{"formula": "TiCd", "sg": "P4/nmm", "xc": "PBEsol", "remark": "without LO-TO splitting", "maximum zone-center phonon frequency (no LO-TO splitting) [cm⁻¹]": 276}
{"formula": "MgGeS3", "sg": "R-3", "xc": "PBEsol", "remark": "without LO-TO splitting", "maximum zone-center phonon frequency (no LO-TO splitting) [cm⁻¹]": 366}
{"formula": "HfWNb2N4", "sg": "P-6m2", "xc": "PBEsol", "remark": "without LO-TO splitting", "maximum zone-center phonon frequency (no LO-TO splitting) [cm⁻¹]": 653}
{"formula": "plattnerite (PbO2)", "case": "at 1.5 GPa", "xc": "PBEsol", "remark": "without LO-TO splitting", "maximum zone-center phonon frequency (no LO-TO splitting) [cm⁻¹]": 627, "observed": "PbO2 (P42/mnm) at ambient pressure: highest zone-centre phonon = 653 cm⁻¹ (Raman)"}
{"formula": "Cs2AgBiCl6 double perovskite", "sg": "Fm-3m", "case": "at 4 GPa", "xc": "PBEsol", "remark": "without LO-TO splitting", "maximum zone-center phonon frequency (no LO-TO splitting) [cm⁻¹]": 325, "observed": "Cs2AgBiCl6 (Fm-3m) at ambient pressure: highest zone-centre phonon = 282 cm⁻¹ (powder, Raman)"}
{"formula": "L10 PtZn", "case": "at 5 GPa", "xc": "LDA", "remark": "without LO-TO splitting", "maximum zone-center phonon frequency (no LO-TO splitting) [cm⁻¹]": 223}
{"formula": "half-Heusler NbFeBi", "xc": "LDA", "remark": "without LO-TO splitting", "maximum zone-center phonon frequency (no LO-TO splitting) [cm⁻¹]": 253}
{"formula": "Ti2WRu3", "sg": "P4/mmm", "xc": "PET-OMat-S (machine-learned potential)", "remark": "without LO-TO splitting", "maximum zone-center phonon frequency (no LO-TO splitting) [cm⁻¹]": 327}
{"formula": "rutile GeO2", "xc": "PBEsol", "remark": "without LO-TO splitting", "maximum zone-center phonon frequency (no LO-TO splitting) [cm⁻¹]": 817, "observed": "highest zone-centre phonon = 870 cm⁻¹ (rutile, single crystal, B2g, Raman)"}
{"formula": "CsSnP", "sg": "P4/nmm", "xc": "MACE-MPA-0 (machine-learned potential)", "remark": "without LO-TO splitting", "maximum zone-center phonon frequency (no LO-TO splitting) [cm⁻¹]": 410}
{"formula": "PdHg2", "sg": "P4/mmm", "xc": "PET-OMAD-S (machine-learned potential)", "remark": "without LO-TO splitting", "maximum zone-center phonon frequency (no LO-TO splitting) [cm⁻¹]": 177}
{"formula": "Ti2CuAl", "sg": "I4/mmm", "xc": "PBEsol", "remark": "without LO-TO splitting", "maximum zone-center phonon frequency (no LO-TO splitting) [cm⁻¹]": 375}